Simulation summary

r2SCANh predicts that calcite-type InBO3 has a V/N of 10.4 Å^3/atom. In experiments on InBO3 (R-3c), the volume is 10.36 Å³/atom (296 K, diffraction).
r2SCAN+rVV10 predicts that Al2 Cd5 Te8 (I-4m2) has a V/N of 33.3 Å^3/atom.
r²SCAN predicts that O3 Rh1 Y1 (Pnma) has a V/N of 11.4 Å^3/atom.
r²SCAN gives Mg2 Ni1 Sc1 (I4/mmm) a V/N of 18.8 Å^3/atom.
GGA-PBEsol gives cherepanovite (RhAs) a V/N of 15.3 Å^3/atom. When it is measured, the volume is 15.09 Å³/atom (diffraction).
r2SCAN+U predicts that Mg8 O16 V5 (P-1) has a V/N of 10.2 Å^3/atom.
r2SCAN+rVV10 gives Ag4 Zn2 Zr3 (Cccm) a V/N of 17.6 Å^3/atom.
HSE gives Nb2 O6 Ta1 (P21/c) a V/N of 11.6 Å^3/atom.
r2SCAN+rVV10 predicts that In2 Mg1 Te4 (I-4) has a V/N of 35.3 Å^3/atom.
r²SCAN predicts that O8 P2 Sn1 Sr1 (C2/c) has a V/N of 13.4 Å^3/atom. When it is measured, the volume is 13.23 Å³/atom (293 K, diffraction).
HSE06+D3 gives Sb2 Se1 (P-3m1) a V/N of 26.9 Å^3/atom.
r2SCANh predicts that Nb6 O16 Sr1 (Cm) has a V/N of 12.9 Å^3/atom.